DFT results

Calculations on MgIr2Pb2 (space group Pmmn) with DFT-r2SCAN yield an atomic volume of 20.4 Å³ per atom.

With SOGGA, we obtain for IrNi₅Cu₄ (space group P4/mmm) an atomic volume of 11.1 Å³ per atom.

With DFT-r2SCAN, we obtain for Sn3Pb2Si3 (space group P3m1) (at 3 GPa) an atomic volume of 28.9 Å³ per atom.

With DFT-HSE06, we obtain for SmPt₂Zn₂ (space group P4/mmm) an atomic volume of 19.1 Å³ per atom.

Calculations on ordered Mg₀.₂₅Cd₀.₇₅Se₀.₂₅Te₀.₇₅ (space group P3m1) (-3.6% equibiaxial strain in (0001)) with DFT-HSE06 yield an atomic volume of 31.8 Å³ per atom.

Calculations on AlCo₃ (space group Pm-3m) with EAM (force field) yield an atomic volume of 9.8 Å³ per atom.

Calculations on TaNb₂MoS₈ (space group Pmm2) with rev-vdW-DF2 yield an atomic volume of 19.0 Å³ per atom.

With DFT-r2SCAN, we obtain for Zn₂CuGaSe₄ (space group Amm2) an atomic volume of 22.5 Å³ per atom.

Calculations on Ga₄P₃Bi (space group I-42m) with optB88-vdW yield an atomic volume of 23.9 Å³ per atom.

Calculations on Ta₂TiSiC₄ (space group P3m1) (-2% equibiaxial strain in (10-10)) with DFT-HSE06 yield an atomic volume of 12.5 Å³ per atom.

Calculations on Fe2Ru9Pd (space group P4/mmm) with PET-OMat-S (machine-learned potential) yield an atomic volume of 13.4 Å³ per atom.

Calculations on Nb₃Au₂ (space group I4/mmm) with HISS+SOC yield an atomic volume of 17.4 Å³ per atom. As measured, it has a volume of 17.34 Å³/atom (diffraction).

Calculations on CdLa₂MnO₆ (space group R3) (R3 ordered phase, 43% dissimilar pairs) with DFT-HSE06 yield an atomic volume of 13.2 Å³ per atom.

Calculations on Ti3C2As (space group P63/mmc) (-3% biaxial strain in the (10-10) plane) with PET-OMAD-S (machine-learned potential) yield an atomic volume of 11.5 Å³ per atom.

Calculations on Ti₆CO₂ (space group P-31m) with r2SCAN+rVV10 yield an atomic volume of 12.3 Å³ per atom.

Calculations on Mn₂CrGeS₆ (space group R3) (uniaxial strain ε = +3% along [0001]) with MACE-MPA-0 (machine-learned potential) yield an atomic volume of 18.3 Å³ per atom.

Calculations on Hf4Pd4BiSb3 (space group Fmm2) with rVV10 yield an atomic volume of 23.5 Å³ per atom.

With r2SCAN-L, we obtain for ScTaZn₄ (space group P6₃mc) an atomic volume of 15.6 Å³ per atom.

Calculations on Mn₃Fe₂Co₂ (space group R3m) with MEAM (force field) yield an atomic volume of 11.7 Å³ per atom.

Calculations on YTiMoIr2 (space group I-4m2) with DFT-PBEsol yield an atomic volume of 18.8 Å³ per atom.

With DFT-r2SCAN, we obtain for Cs₂PdF₃Br (space group Amm2) an atomic volume of 26.0 Å³ per atom.

Calculations on Zr3As4 (space group I-43d) with DFT-PBEsol yield an atomic volume of 18.8 Å³ per atom.

Calculations on AgAuZnGeTe4 (space group I-4) with PET-OMAD-S (machine-learned potential) yield an atomic volume of 29.8 Å³ per atom.

With DFT-PBEsol, we obtain for Hf₈NiPd (space group P4/mmm) (uniaxial strain ε = -1% along [110]) an atomic volume of 19.4 Å³ per atom.